Calculated properties

| compound | space group | method | volume [Å³/atom] | expt. |
|---|---|---|---|---|
| Rb3Bi | P63/mmc | PET-OMat-S (machine-learned potential) | 54 | - |
| ScBiAl$_{2}$O$_{6}$ | R3, no. 146 | WC | 10 | - |
| HfTiN$_{2}$Cl$_{2}$ | Pmm2, no. 25 | PBE+D3(BJ) | 18 | - |
| Cu | - | GGA-PBE | 12 | volume 11.60 Å³/atom (diffraction) |
| ordered Mg$_{0.5}$Zn$_{0.5}$O | P4/mmm, no. 123 | r²SCAN+D4 | 9 | - |
| TiHf$_{2}$NbO$_{8}$ | C2/m, no. 12 | r²SCAN | 12 | - |
| InAl$_{2}$N$_{3}$ | P3m1, no. 156 | GGA-PBE | 12 | - |
| FeB-type MnB | Pnma | GGA-PBEsol | 8 | volume 8.59 Å³/atom (300 K, diffraction) |